Formula; Symmetry; Case; Theory; Remark; Volume per atom [A^3/atom]; expt.
Al5P2AsSb2; Imm2; at 1.5 GPa; PBEsol; -; 23.7; -
HfFeCoIn; F-43m; -; PET-OMat-S (machine-learned potential); -; 15.1; -
tetragonal Cs2SCl2Br4; No. 139; -; PET-MAD-S 1.6 (machine-learned potential); -; 33.3; -
cubic Co7W; No. 225; -; BEEF-vdW; -; 11.5; -
tetragonal Ti2AlAuO6; No. 123; at 6 GPa; PBEsol; -; 10.6; -
tetragonal Ga4Pb4GeS12; No. 114; +2.4% biaxial strain in the (001) plane; PBEsol; -; 23.7; unstrained Ga4Pb4GeS12 (P-421c): volume = 23.43 Å³/atom (293 K, diffraction)
orthorhombic Al7Ti2Pt5; No. 65; -; EAM (force field); doubtful: it relaxed to a cell whose proportions differ from the given one's by over 8%; 15.6; -
orthorhombic SnPb3Se3Te; No. 38; -2% biaxial strain in the (001) plane; GFN1-xTB (tight binding); -; 25.3; -